Calculated properties

PbSnIn2 (I-4m2), +2% uniaxial strain along [010], other dimensions held; DFT-LDA; theoretical band gap: 0.00 eV
vanadium monohydride (VH) (Cccm), on the lattice of TaH; hybrid DFT (HSE06); theoretical band gap: 0.00 eV
Hg2Zn2SSe3 (P3m1); HISS+SOC; theoretical band gap: 1.08 eV
CuCsF5 (C2/m), on the lattice of CsAgF5; HISS; theoretical band gap: 0.00 eV
Rb2KF3 (I4/mmm); LDA (VWN); theoretical band gap: 3.15 eV
Rb2NaLiS2 (P-4m2); hybrid DFT (HSE06); theoretical band gap: 3.77 eV
ScAuAg (I4mm), +2% uniaxial strain along [110]; hybrid DFT (HSE06); theoretical band gap: 0.00 eV
In4S3SeTe2 (R3m); HSE06+D3(BJ); theoretical band gap: 0.00 eV
AlInCu2S4 (I-42m), -4.5% uniaxial strain along [001], other dimensions held; mBEEF; theoretical band gap: 1.14 eV
Al3Ga2N5 (R3m), at 6 GPa; revPBE0; theoretical band gap: 5.10 eV; vs measured: Al3Ga2N5 (alloy, P63mc): band gap 5.0 eV (film, 10 K, band-edge photoluminescence peak)
W2ZrHfGe2 (I4mm), on the lattice of HfZrV2Ge2; MS0; theoretical band gap: 0.00 eV
RbCsTe (F-43m); hybrid DFT (HSE06); theoretical band gap: 2.58 eV